When rhombohedral ordered Mg₀.₆Zn₀.₄O (R3̄m) (uniaxially strained by -1.5% along [0001]) is calculated with DFT-LDA, the m_e* is 0.29 m0. When cubic Cs₃Sb is calculated with PBE+rVV10L, the m_e* is 0.14 m0. When monoclinic ordered Al₀.₅In₀.₅GaZnO₄ (Pm) (uniaxially strained by -1.5% along [100]) is calculated with DFT (PBEsol), the m_e* is 0.22 m0. When cubic LaSnAlTiO₆ (F4̄3m) (uniaxially strained by -3.6% along [001]) is calculated with TPSS, the m_e* is 1.34 m0. When MgCdSn2O6 (R3) (+4.5% uniaxial strain along [0001]) is calculated with DFT (PBE), the m_e* is 0.22 m0. We ran RPBE on orthorhombic HfWO₅ (Pmn2₁) ((010) biaxial strain, ε = -2%) and found that its m_e* is 0.87 m0. We ran mBJ on Rb2KInF6 (Fm-3m) and found that its m_e* is 0.81 m0. When rhombohedral AsI₃ (R3̄) (at 1 GPa) is calculated with rev-vdW-DF2, the m_e* is 0.39 m0. When tetragonal AgLi₃H₈N₄ (I4̄) ((001) biaxial strain, ε = -1.5%) is calculated with revTPSS, the m_e* is 0.52 m0. We ran DFT-LDA on BaSrHfSnO6 (Pmmm) (+1.6% uniaxial strain along [010]) and found that its m_e* is 0.34 m0. When tetragonal CsPbIF₂ (P4/mmm) is calculated with r2SCAN meta-GGA, the m_e* is 0.24 m0. When tetragonal ordered Sr₀.₅Ca₀.₅TiO₃ (I4̄2m) is calculated with vdW-DF2 (remark: doubtful), the m_e* is 0.85 m0. We ran vdW-DF2 on monoclinic ordered LaTa₀.₅Nb₀.₅O₄ (P2) and found that its m_e* is 2.32 m0. We ran r2SCAN+rVV10 on orthorhombic SnPbZr₂O₆ (Pmm2) and found that its m_e* is 0.35 m0. We ran DFT (PBEsol) on tetragonal In₂GaBAs₄ (I4̄) and found that its m_e* is 0.04 m0. We ran DFT (PBE) on MgSe (P63mc) (+2.4% shear strain between [11-20] and [1-100]) and found that its m_e* is 0.19 m0. We ran SCAN on tetragonal LuSi₂NbO₈ (I4̄m2) (remark: doubtful) and found that its m_e* is 2.29 m0. When a nanosheet of Zr₃Se₅S is calculated with revTPSS, the m_e* is 0.39 m0. We ran r2SCAN+D3(BJ) on beta-BiI and found that its m_e* is 0.20 m0. In experiments on BiI (C2/m), the electron mass is 0.15 m_e (2.6e+18 carriers per cm³, in the basal plane, Shubnikov-de Haas cyclotron mass). We ran DFT (PBE) on MgZnSe2 (P3m1) and found that its m_e* is 0.13 m0. When willemite-II Si3N4 (I-43d) (+2.4% uniaxial strain along [111]) is calculated with RPBE (remark: doubtful), the m_e* is 0.78 m0. When Si3N4 (amorphous) is measured, the electron mass is 0.5 m_e (film, approximate value). We ran DFT (PBE) on a nanosheet of Sc₂SeTe₂ (ε_yy = +3%, other strain components zero, y in-plane and ⊥ shortest lattice vector) (remark: doubtful) and found that its m_e* is 0.59 m0. We ran DFT (PBE) on monoclinic YSc₂Al₃N₆ (Cm) and found that its m_e* is 0.34 m0. We ran DFT (PBE) on rhombohedral MgSiO₃ (R32) (uniaxially strained by +2.4% along [11̄00]) and found that its m_e* is 0.37 m0. We ran PW91 on rhombohedral ordered GaP₀.₂₅As₀.₇₅ (R3m) (uniaxially strained by -1.5% along [0001]) and found that its m_e* is 0.04 m0. Measurements on GaP0.25As0.75 (alloy, F-43m) find an electron mass of 0.15 m_e (5.7e+18 carriers per cm³, 300 K, n-type, reflectivity and Faraday rotation). When In2Ga2P3As (R3m) (+3% uniaxial strain along [0001], other dimensions held) is calculated with r2SCAN meta-GGA, the m_e* is 0.05 m0. When Sr2ZrTiO6 (P4/mcc) is calculated with DFT (PBEsol), the m_e* is 0.78 m0. We ran rev-vdW-DF2 on hexagonal B₂NP (P6̄m2) and found that its m_e* is 0.29 m0. When monoclinic Pb₆SeS₅ (C2/m) is calculated with GLLB-SC (remark: doubtful), the m_e* is 0.19 m0. When rhombohedral ordered AgTa₀.₅Nb₀.₅O₃ (R3) ((0001) biaxial strain, ε = +3%) is calculated with DFT (PBEsol) (remark: doubtful), the m_e* is 0.84 m0. When tetragonal ScTaN₂F₂ (P4̄m2) is calculated with rev-vdW-DF2, the m_e* is 1.04 m0. We ran DFT-LDA on trigonal ordered ZnSe₀.₅Te₀.₅ (P3m1) and found that its m_e* is 0.09 m0.